Calculated properties

Within DFT-PBEsol, Sc2GaN3 in P-3m1 (+2.4% biaxial strain in the (0001) plane, other dimensions held) is found to have a hole mass (harmonic mean over directions) of 0.634 m_e, an energy relative to the unstrained cell of 19.92 meV/atom and a mean in-plane stress, positive in tension of 11.95 GPa. A two-dimensional crystal of ZrHfS4 (+1.2% uniaxial strain along the shortest lattice vector) was studied in HSE06@PBE, where its computed smallest direct gap equals 2.273 eV. W3MoS3Se5 in P3m1 (-2.4% biaxial strain in the (0001) plane) was studied in GFN1-xTB (tight binding), where its computed band gap equals 0.66 eV. hexagonal close-packed Mg was studied in DFT-PBE (remark: doubtful), where its density of states within about 0.2 eV of the Fermi level equals 0.382 states/eV per atom. Within DFT-r2SCAN, NbTaZr2N4 in Pmm2 is found to have a volume of 11.3 Å³ per atom. Within DFT-r2SCAN, rock-salt LaTe is found to have a volume of 34.2 Å³ per atom. In the lab, it shows a volume of 32.91 Å³/atom (diffraction). Within DFT-PBE, TaV4RuO12 in Cmmm is found to have a volume of 10.4 Å³ per atom. Within DFT-PBE, Zn2SnCuO4 in C2/m is found to have a mean distance from the Cu site to its 6 nearest neighbours of 2.371 Å. TaLi2SbO6 in P4/m (external pressure of 12 GPa) was studied in HSE06@PBE, where its computed band gap equals 3.84 eV. InS in R3m was studied in r²SCAN+D3(BJ), where its lowest optical phonon at the zone centre (negative if imaginary) equals 47.63 cm⁻¹. Within GFN1-xTB (tight binding), ScB3P4 in Amm2 (in the AlB3P4 lattice) is found to have a density of states within about 0.4 eV of the Fermi level of 0.678 states/eV per atom. beta-Sn (external pressure of 3 GPa) was studied in DFT-r2SCAN, where its volume equals 26.2 Å³ per atom. In the lab, Sn (I41/amd) at ambient pressure shows a volume of 27.05 Å³/atom (diffraction). Al5Co2 in P63/mmc (biaxially strained by -1.5% in the (0001) plane) was studied in DFT-r2SCAN, where its volume equals 13.1 Å³ per atom. In experiments on unstrained Al5Co2 (P63/mmc), the volume is 13.67 Å³/atom (diffraction). Within optB88-vdW, SnGe3Te4 in R3m is found to have a volume of 31.4 Å³ per atom. TiWTe4 in P-6m2 was studied in rev-vdW-DF2, where its density equals 7.767 g/cm³, its mean distance to the nearest neighbour equals 2.763 Å, its lattice constant a equals 3.635 Å and its mean distance from the Ti site to its 6 nearest neighbours equals 2.769 Å. PtYSb in F-43m (biaxially strained by +2% in the (001) plane) was studied in PET-OMat-S (machine-learned potential), where its energy relative to the unstrained cell equals 9.968 meV/atom and its mean in-plane stress, positive in tension equals 3.230 GPa.